* η-AuSn4 in Ccce: DFT (PBEsol) average volume per atom 24.7 Å3/atom [experimental value: AuSn4 (Aea2): volume = 24.84 Å³/atom (diffraction)]
* rhombohedral Ir1 Mo1 in R-3m, No. 166, biaxially strained by +4.5% in the (0001) plane: DFT (PBE) average volume per atom 16.0 Å3/atom [experimental value: unstrained Ir1 Mo1 (Pmma): volume = 14.64 Å³/atom (diffraction)]
* trigonal Al1 As3 B1 Ga1 in P3m1, No. 156, biaxially strained by +0.8% in the (0001) plane: DFT (PBE) average volume per atom 20.6 Å3/atom
* orthorhombic Co5 Cu3 in Fmm2, No. 42, biaxially strained by -1.5% in the (010) plane: SevenNet-0 (machine-learned potential) average volume per atom 11.2 Å3/atom
* monoclinic Mo1 O5 Zr1 in Pm, No. 6, biaxially strained by -0.5% in the (010) plane: CHGNet 0.3.0+D3(BJ) (machine-learned potential) average volume per atom 13.8 Å3/atom
* face-centered cubic Pd: r²SCAN+rVV10 average volume per atom 14.8 Å3/atom [experimental value: volume = 14.75 Å³/atom (diffraction)]
* BaSrMn2O6 in P-6m2, -2.4% uniaxial strain along [1-100]: DFT (r2SCAN) (remark: not the ground state) average volume per atom 13.0 Å3/atom
* rhombohedral Co1 Ni2 Pt1 in R-3m, No. 166: EAM (force field) average volume per atom 11.9 Å3/atom
* HfSi2O6 in C2: AM05 average volume per atom 14.8 Å3/atom
* monoclinic B4 Co1 Fe1 Ni2 in Pm, No. 6: DFT (PBE) average volume per atom 7.9 Å3/atom
* tetragonal O2 Sn1 Sr1 in P4mm, No. 99: DFT-LDA average volume per atom 15.9 Å3/atom
* Sr2Ti2O3Se3 in Cmmm: DFT (PBE) average volume per atom 18.7 Å3/atom
* CsCl-type TiRu: AM05 average volume per atom 14.1 Å3/atom [experimental value: volume = 14.47 Å³/atom (diffraction)]
* tetragonal Hf1 S8 W1 in P422, No. 89: MACE-MPA-0 (machine-learned potential) average volume per atom 19.6 Å3/atom
* Ba2HfZrO6 in Fm-3m: DFT (PBEsol) average volume per atom 14.5 Å3/atom
* ReO3-type AlF3, biaxially strained by -3% in the (001) plane: DFT (r2SCAN) average volume per atom 11.0 Å3/atom [experimental value: unstrained AlF3 (R-3c): volume = 10.90 Å³/atom (diffraction)]
* rutile TiO2: SCAN average volume per atom 10.4 Å3/atom [experimental value: volume = 10.41 Å³/atom (diffraction)]
* orthorhombic Rh2 Sn1 in Pnma, No. 62, +2% uniaxial deformation along [010]: DFT (r2SCAN) average volume per atom 15.8 Å3/atom [experimental value: unstrained Rh2 Sn1 (Pnma): volume = 15.94 Å³/atom (diffraction)]
* tetragonal Ba1 Ca1 O6 Ti2 in P4/mmm, No. 123, +0.8% uniaxial deformation along [110]: CHGNet 0.3.0 (machine-learned potential) average volume per atom 12.5 Å3/atom
* Ruddlesden-Popper Sr2ZrO4, biaxially strained by +0.8% in the (001) plane: DFT (PBE) average volume per atom 15.9 Å3/atom
* tungstenite (WS2) in P6_3/mmc, No. 194: r²SCAN+rVV10 average volume per atom 18.1 Å3/atom [experimental value: volume = 17.68 Å³/atom (diffraction)]
* V9Zr in P-6m2: AM05 average volume per atom 14.3 Å3/atom
* ScBi2S4I in P4/mmm: optB86b-vdW average volume per atom 33.2 Å3/atom
* Co2RuAl in Fm-3m: DFT (PBE) average volume per atom 12.5 Å3/atom